Calculated properties

With HSE06, we obtain for W substituting for Si in Si2N2O (space group Cmc21) (1 in 24) (remark: doubtful: two programs disagree under PBEsol) a maximum local spin moment of 0.887 Bohr magnetons.
Calculations on a (11-20)-oriented NaLiCuF$_{6}$ surface (space group #149) (7.5 Å film) with HSE06 yield a maximum local spin moment of 1.303 Bohr magnetons.
Calculations on the (100) surface of UPb2 (space group Cmmm) (4.5 Å film) with PBEsol (remark: doubtful: the result may have an error that comes from the set-up or the analysis) yield a maximum local spin moment of 1.186 Bohr magnetons.
With TASK, we obtain for a sheet of Mg2VBr6 (space group C2/m) (1 layer) a maximum local spin moment of 2.787 Bohr magnetons.
With LDA+U, we obtain for the (11-20) surface of LiCrSe2 (space group P-3m1) (10.9 Å film) a maximum local spin moment of 3.434 Bohr magnetons.
Calculations on a (11-20)-oriented MnNiF$_{6}$ surface (space group #148) (12.4 Å film) with r2SCAN+rVV10 yield a maximum local spin moment of 2.832 Bohr magnetons.
With r2SCAN, we obtain for Ba$_{2}$UCuO$_{6}$ (space group #87) a maximum local spin moment of 0.646 Bohr magnetons.
With HSE06, we obtain for a (100)-oriented LaVNiP$_{2}$ surface (space group #119) (7.6 Å film) a maximum local spin moment of 2.147 Bohr magnetons.
Calculations on a (001)-oriented LiMnF$_{4}$ surface (space group #14) (13.1 Å film) with HSE06 yield a maximum local spin moment of 3.453 Bohr magnetons.
In experiments on Fe3Pt (Pm-3m), the ordered moment is 2.7 μB (for Fe). With HSE06, we obtain for L12 Fe$_{3}$Pt (space group #221) a maximum local spin moment of 3.238 Bohr magnetons.
With vdW-DF-cx, we obtain for Bi$_{\mathrm{Cu}}$ in delafossite LaCuO$_{2}$ (space group #166) (1 in 8) (remark: doubtful: the result may have an error that comes from the set-up or the analysis) a maximum local spin moment of 0.598 Bohr magnetons.
Calculations on BaPbVO$_{4}$ (space group #63) with HSE06 yield a maximum local spin moment of 0.855 Bohr magnetons.
Calculations on Mo substituting for Mg in MgTa2O6 (space group P42/mnm) (1 in 4) with HSE06 (remark: doubtful: two programs disagree under PBEsol) yield a maximum local spin moment of 1.392 Bohr magnetons.
Calculations on a (10-10)-oriented EuHgPb surface (space group #186) (8.6 Å film) with PBEsol yield a maximum local spin moment of 6.918 Bohr magnetons.
With HSE06, we obtain for a (11-20)-oriented RbFeO$_{6}$I surface (space group #149) (5.0 Å film) a maximum local spin moment of 2.946 Bohr magnetons.
With PBEsol+SOC, we obtain for MnPd$_{2}$O$_{6}$ (space group #162) a maximum local spin moment of 2.706 Bohr magnetons and a magnitude of the largest atomic orbital magnetic moment of 0.019 Bohr magnetons.
Calculations on ilmenite-type sodium manganese trichloride with PBEsol yield a maximum local spin moment of 4.446 Bohr magnetons.
Calculations on CaSc$_{2}$MoO$_{6}$ (space group #146) with HSE06 yield a maximum local spin moment of 1.643 Bohr magnetons.
Calculations on neptunium tribromide (NpBr$_{3}$) (space group #176) with PBEsol yield a maximum local spin moment of 3.779 Bohr magnetons.
Calculations on a (110)-oriented Sc$_{5}$Co$_{4}$Sn surface (space group #123) (8.7 Å film) with PBEsol (remark: doubtful) yield a maximum local spin moment of 0.141 Bohr magnetons.
Calculations on CrAuSe4 (space group P2/m) with BEEF-vdW yield a maximum local spin moment of 2.901 Bohr magnetons.
With HSEsol, we obtain for Sr$_{2}$LaCoMnO$_{7}$ (space group #107) a maximum local spin moment of 2.650 Bohr magnetons.
Calculations on a (110)-oriented K$_{2}$NiO$_{2}$ surface (space group #139) (5.5 Å film) with PBEsol yield a maximum local spin moment of 1.221 Bohr magnetons.
With mBEEF, we obtain for LuSc$_{5}$IrO$_{12}$ (space group #1) a maximum local spin moment of 1.568 Bohr magnetons.
Calculations on Au$_{\mathrm{Si}}$ in wurtzite silicon carbide (2.78% Au) with r2SCAN yield a maximum local spin moment of 0.429 Bohr magnetons.
With r2SCAN, we obtain for an ultrathin sheet of MnCoO$_{4}$ (space group #12) (3 layers) a maximum local spin moment of 2.677 Bohr magnetons.
Calculations on SrMoGeO5 (space group C2/c) with r2SCAN+D3(BJ) yield a maximum local spin moment of 1.201 Bohr magnetons.
With r2SCAN+rVV10, we obtain for FrMnBr3 (space group P63/mmc) (remark: not the ground state) a maximum local spin moment of 4.610 Bohr magnetons.
Calculations on neutral V$_{\mathrm{H}}$ (site 3 of 4) in ZnN$_{2}$H$_{4}$Te (space group #4) (32-atom cell) with PBEsol (remark: doubtful: differences from other cells or methods may come from unequal k-meshes, smearings or other settings) yield a maximum local spin moment of 0.235 Bohr magnetons.
Calculations on the (100) face of lead iron tantalate (Pb$_{2}$FeTaO$_{6}$) (space group #87) (11.2 Å film) with rMS-RPBEl (remark: not the ground state) yield a maximum local spin moment of 4.023 Bohr magnetons.
With HSE06, we obtain for γ-copper molybdate (space group #2) (remark: doubtful) a maximum local spin moment of 0.756 Bohr magnetons.
Calculations on Sc$_{6}$ReO$_{12}$ (space group #148) with r2SCAN yield a maximum local spin moment of 0.536 Bohr magnetons.